r2SCAN gives ordered CdTe<sub>0.5</sub>Se<sub>0.5</sub> in P-4m2, #115 a lattice constant a of 4.496 Å and a unit-cell edge length c of 6.324 Å.
PBEsol gives sulvanite-type copper vanadium selenide a lattice constant a of 5.516 Å, a theoretical density of 5.515 g/cm³, a mean NN distance of 2.360 Å and an average distance from Se to its 4 nearest neighbors of 2.369 Å. Experimentally, it has a = 5.569 Å (powder).
r2SCAN gives Mg<sub>3</sub>SSe<sub>2</sub> in P3m1, #156 a lattice constant a of 4.130 Å, a unit-cell edge length c of 10.13 Å, a theoretical density of 2.918 g/cm³, a mean NN distance of 2.507 Å and a smallest interatomic separation of 2.448 Å.
r2SCAN predicts that an O atom occupying a C lattice site (O<sub>C</sub>) (next to 2 Hf and 4 Zr) in ordered Hf<sub>0.5</sub>Zr<sub>0.5</sub>C in P4/mmm, #123 (25% O) has a lattice constant a of 3.274 Å, a unit-cell edge length c of 4.671 Å, an average distance from the dopant site to its 6 nearest neighbors of 2.353 Å and a change in cell volume per atom of -1.909 %.
PBE predicts that BiScO<sub>3</sub> in R3c, #161 has a lattice constant a of 5.783 Å, a unit-cell edge length c of 14.62 Å, a theoretical density of 7.103 g/cm³, a mean NN distance of 2.120 Å and an average distance from Sc to its 6 nearest neighbors of 2.146 Å.
PBE predicts that W<sub>2</sub>VN<sub>3</sub> in Amm2, #38 has a lattice constant a of 2.810 Å, a b of 2.847 Å, a unit-cell edge length c of 14.71 Å, a theoretical density of 13.00 g/cm³, a mean NN distance of 2.144 Å and a smallest interatomic separation of 2.128 Å.
PBEsol predicts that α-LiGaO2 in R-3m has a lattice constant a of 2.914 Å, a unit-cell edge length c of 14.41 Å, a theoretical density of 5.108 g/cm³, a mean NN distance of 2.036 Å and a smallest interatomic separation of 2.003 Å. When it is measured, a = 2.911, c = 14.466 Å (powder). When LiGaO2 (orthorhombic, class 2mm, Pna21) is measured, the density is 4.19 g/cm³.
PBE gives wurtzite gallium(III) antimonide a lattice constant a of 4.381 Å and a unit-cell edge length c of 7.220 Å.
PBEsol predicts that SnGeSb2Se2Te3 in Cm has a lattice constant a of 13.34 Å, a b of 5.909 Å, a unit-cell edge length c of 9.265 Å and a lattice parameter β (conventional cell) of 133.7 deg.
r2SCAN gives Ge3C in P63mc a lattice constant a of 3.612 Å and a unit-cell edge length c of 12.15 Å.
PBE predicts that ordered Ga<sub>0.25</sub>Al<sub>0.75</sub>As in P2/m, #10 has a lattice constant a of 6.079 Å, a b of 3.801 Å and a unit-cell edge length c of 6.573 Å.
PBEsol gives a Sn atom occupying an Al lattice site (Sn<sub>Al</sub>) in ZnAl in P-6m2, #187 (1 in 18) a lattice constant a of 2.816 Å, a unit-cell edge length c of 4.592 Å, an average distance from the dopant site to its 12 nearest neighbors of 2.898 Å and a change in cell volume per atom of 2.044 %.